Computed values

Q: What does DFT-HSE06 give for SnAs4S7 (Cm, no. 8)?
A: The calculated band-gap energy is 0.9 eV.

Q: What does r2SCAN+SOC give for the (001) face of Ta2Al (I41/amd, no. 141) (12.9 Å film)?
A: The calculated band-gap energy is 0.0 eV.
Experimentally, bulk Ta2Al (P42/mnm) has a band gap of 0 eV (metallic, no gap).

Task: estimate the HISS result for the (110) surface of Ag4Sn (I4/m) (4.6 Å film).
Answer: calculated band-gap energy 0.0 eV

Task: estimate the DFT-PBEsol result for the (110) face of Ti2NbZn3 (P4/mmm, no. 123) (6.0 Å film).
Answer: calculated band-gap energy 0.0 eV

Task: estimate the vdW-DF3-opt2 result for a (10-10)-oriented slab of Ti2Sn (about 8 Å thick, with Pb for the outermost Sn).
Answer: calculated band-gap energy 0.0 eV

Task: estimate the TM result for the (100) face of dirubidium tetrachlorochromate (Rb2CrCl4) (I4/mmm, no. 139) (9.9 Å film).
Answer: calculated band-gap energy 0.0 eV

Q: What does r2SCAN+SOC give for Cu3Sn (I4/mmm, no. 139)?
A: The calculated band-gap energy is 0.0 eV.
In experiments on Cu3Sn (Cmcm), the band gap is 0 eV (metallic, no gap).

Q: What does DFT-HSE06 give for a (10-10)-oriented slab of Li3LaAs2 (about 11 Å thick, with Cu for the outermost Li)?
A: The calculated band-gap energy is 0.7 eV.

Task: estimate the DFT-HSE06 result for Hf2Ni2AlSb (I-42d, no. 122).
Answer: calculated band-gap energy 0.7 eV

Q: What does HISS give for HfTiNi2 (P21/m, no. 11)?
A: The calculated band-gap energy is 0.0 eV.

Q: What does r2SCAN+D3(BJ)-ATM give for the (010) face of AgH3NBr (P21/m, no. 11) (11.8 Å film)?
A: The calculated band-gap energy is 2.8 eV.

Task: estimate the WC result for MgMnF4 (C2/c).
Answer: calculated band-gap energy 2.7 eV

Q: What does HISS give for the (11-20) face of V3Cr4 (R3m, no. 160) (4.0 Å film)?
A: The calculated band-gap energy is 0.0 eV.

Task: estimate the DFT-HSE06 result for the (110) face of W2Mo3 (I4/mmm, no. 139) (4.4 Å film).
Answer: calculated band-gap energy 0.0 eV

Task: estimate the HISS result for the (100) face of Nb4VGa3 (I4/mcm, no. 140) (10.1 Å film).
Answer: calculated band-gap energy 0.0 eV

Q: What does rSCAN give for OsIn3 (P42/mnm, no. 136)?
A: The calculated band-gap energy is 0.6 eV.